Calculated properties

Compound & Symmetry & System & lab value & Functional & Remark & Computed Eg [eV] \\
\hline
InGaSe2 & - & sheet & - & DFT (PBE) & - & 1.74 \\
orthorhombic ordered InP₀.₇₅As₀.₂₅ & Amm2, No. 38 & [001] axis strained uniaxially by +1% & - & HSE06@PBE & - & 1.01 \\
FeCo2CSn & P4/mmm & - & - & r2SCAN meta-GGA & - & 0.00 \\
trigonal ordered InSe₀.₅S₀.₅ & P3̄m1, No. 164 & +1% (0001) biaxial strain & - & HSE06@PBE & - & 1.08 \\
orthorhombic Sb₂Se₃ & Pnma, No. 62 & - & band gap 1.15 eV & HSE06@PBE & - & 1.19 \\
wurtzite CdTe & P63mc & - & CdTe (P63mc): band gap 1.47 eV (film, UV-Vis absorption) & revPBE & - & 0.65 \\
C14 Laves phase TiFe₂ & P6₃/mmc, No. 194 & [0001] axis strained uniaxially by +1.2% & - & DFT (PBE) & doubtful & 0.00 \\
monoclinic ordered Hf₀.₂₅Zr₀.₂₅Ti₀.₅O₂ & Pm, No. 6 & - & - & HSEsol & - & 4.27 \\